Calculated properties

Na2O2 in #189 / r²SCAN shifted to the HSE06 gap / refractive index at 589 nm (across c) 1.46 / refractive index at 589 nm (along c) 1.68
Ba3GdIrO6 in #167 / r2SCAN / sizes of spin moments (with spin-orbit coupling, Gd) 6.82 μB
Y4InSnC2 in #187 / r2SCAN / permittivity at 633 nm (ε1) 0.02 / permittivity at 633 nm (ε2) 11
Sc2CrAl3 in #194 / r2SCAN / electrons per atom (filled shells, Sc 3d) 1.8 / band centre from the Fermi level (filled shells, Sc 3d) -1.49 eV / electrons per atom (filled shells, Cr 3d) 5.0 / band centre from the Fermi level (filled shells, Cr 3d) -2.03 eV / electrons per atom (filled shells, Al 3p) 2.5 / band centre from the Fermi level (filled shells, Al 3p) -2.95 eV
Pd8CuIn2 in #12 / r2SCAN / mean Bader basin volume (Pd) 16.2 Å³ / mean Bader basin volume (Cu) 11.9 Å³ / mean Bader basin volume (In) 14.6 Å³
Pd12Cu3Ag in #123 / r2SCAN / mean Bader charge (Pd) -0.09 e / mean Bader charge (Cu) 0.31 e / mean Bader charge (Ag) 0.16 e
NaPaGeO5 in C2/c / r2SCAN / energy above hull 39 meV/atom / cohesive energy 5.96 eV/atom / density 5.57 g/cm³ / formation energy with spin-orbit coupling -2.782 eV/atom
Ba2CdTe2F2 in #115 / r²SCAN+rVV10 / mean electron effective mass 0.32 m_e
K8HBr3Cl4 in #166 / r²SCAN+rVV10 / mean Bader basin volume (K) 22.1 Å³ / mean Bader basin volume (H) 29.1 Å³ / mean Bader basin volume (Br) 45.9 Å³ / mean Bader basin volume (Cl) 40.0 Å³
La3BeSbS7 in #173 / r2SCAN / elastic constant (C11) 84.8 GPa / elastic constant (C12) 27.3 GPa / elastic constant (C13) 36.4 GPa / elastic constant (C33) 55.9 GPa / elastic constant (C44) 33.5 GPa
ZrW2O8 in #164 / r²SCAN+rVV10 (remark: elastically unstable) / density 5.86 g/cm³; vs observed: ZrW2O8 (cubic, ordered, P213): density = 5.0345 g/cm³ (0.3 K)
Y12Co5Al in Immm / r2SCAN / formation energy -0.13 eV/atom
Zr2N2S in P63/mmc / HSE06 / calculated least direct gap 2.63 eV / calculated band gap with spin-orbit coupling 1.43 eV; vs observed: Zr2N2S (P63/mmc): optical gap = 2.9 eV (film, nanostructure, 99 nm, ellipsometry)
NaAmMo2O8 in #82 / r2SCAN / hole mass (in the ab plane) 23 m_e
BiRe3O12 in #161 / r2SCAN / calculated least direct gap 4.09 eV / calculated band gap with spin-orbit coupling 3.49 eV
AgAuF4 in I4/mcm / r2SCAN / r2SCAN gap without the coupling 1.28 eV